Simulation summary

At the PBE+D3 level, orthorhombic perovskite terbium orthoferrite shows a lattice constant a of 5.646 Å, a length of lattice vector b of 7.597 Å and a c-axis length of 5.272 Å. In experiments on it, a = 5.33, b = 5.6, c = 7.65 Å (orthorhombic perovskite, single crystal, 300 K, Pbnm setting, x-ray diffraction, on the paper's own axes).

At the r2SCANh level, marcasite iron ditelluride shows a lattice constant a of 5.235 Å, a length of lattice vector b of 6.253 Å and a c-axis length of 3.884 Å. Measurements on it find a = 5.26 Å (ε, oP6, on the paper's own axes).

At the PET-OMAD, harmonic, on a structure that the potential relaxed and DFT didn't level, zinc-blende gallium phosphide [F-43m, No. 216] shows a zone-centre transverse optical phonon frequency of 347 cm-1. When it is measured, the zone-centre TO phonon is 366 cm⁻¹ (300 K, Raman).

According to r2SCANh, thio-LISICON Li4GeS4 has a lattice constant a of 14.045 Å, a length of lattice vector b of 7.732 Å and a c-axis length of 6.162 Å. In the lab, it shows a = 14.034, b = 7.755, c = 6.15 Å (diffraction, on the paper's own axes).